We ran r2SCAN on HfZrMoO₆ (Cm) and found that its mean atomic volume is 11.2 Å^3/atom.
When Sc4WRu5 (P4/mmm) is calculated with r2SCAN, the mean atomic volume is 16.0 Å^3/atom.
When NiTi₂O₅ (Cmcm) is calculated with SevenNet-l3i5 (machine-learned potential), the mean atomic volume is 11.6 Å^3/atom.
We ran PBEsol on Hf₆C₅O (C2/m) and found that its mean atomic volume is 12.1 Å^3/atom.
We ran MACE-MPA-0 (machine-learned potential) on LaIn₆ (P4/nbm) and found that its mean atomic volume is 27.9 Å^3/atom.
We ran r2SCAN on NaCu₄Se₃S (P3m1) and found that its mean atomic volume is 18.7 Å^3/atom.
When LiAlO2 (I41/amd) is calculated with PBEsol, the mean atomic volume is 7.8 Å^3/atom. Experiment gives LiAlO2 (P41212) a volume of 10.43 Å³/atom (345 K, diffraction).
We ran SCAN+rVV10 on PbZnCd₂SSe₃ (Pm) and found that its mean atomic volume is 27.1 Å^3/atom.
When Y₄SiSe₃ (I4/mmm) is calculated with PBEsol, the mean atomic volume is 23.3 Å^3/atom.
When K₂CaBr₄ (C2/m) is calculated with HSE06, the mean atomic volume is 34.9 Å^3/atom.
When BeZnSn₂As₄ (I4̄2m) is calculated with PET-MAD-S 1.6 (machine-learned potential), the mean atomic volume is 23.8 Å^3/atom.
When InSbS₃ (Cm) is calculated with HSE06+D3(BJ), the mean atomic volume is 22.3 Å^3/atom.
We ran PBEsol on TiNbMo4Ru2 (R-3m) and found that its mean atomic volume is 15.0 Å^3/atom.
We ran PBEsol on Fe₄As₃PSe₄ (P1) and found that its mean atomic volume is 15.1 Å^3/atom.
We ran rev-vdW-DF2 on H₆Cd₂SeSBr₆ (P1) and found that its mean atomic volume is 23.3 Å^3/atom.
When ordered CuAl₀.₅In₀.₅O₂ (P2/m) is calculated with SevenNet-l3i5 (machine-learned potential), the mean atomic volume is 12.1 Å^3/atom.
When K₂ScInO₄ (P2/m) is calculated with r2SCAN, the mean atomic volume is 14.2 Å^3/atom.
We ran PBEsol on CdSnAsP (I2₁2₁2₁) and found that its mean atomic volume is 26.3 Å^3/atom.
When ordered RhZn₂Ge₀.₅Si₀.₅ (P6̄m2) is calculated with r2SCAN, the mean atomic volume is 14.8 Å^3/atom.
When Pb₂SnS₃ (Pmmn) is calculated with HSE06, the mean atomic volume is 26.9 Å^3/atom.
We ran r2SCAN on Pb3SnSSe3 (Cm) and found that its mean atomic volume is 28.5 Å^3/atom.
We ran r2SCAN on V₃WC₄ (Fmm2) and found that its mean atomic volume is 9.6 Å^3/atom.
We ran PET-OMat-S (machine-learned potential) on VNbO4 (Pbcn) and found that its mean atomic volume is 11.3 Å^3/atom.
When BaZn₂Al₅ (Immm) is calculated with r2SCAN, the mean atomic volume is 20.0 Å^3/atom.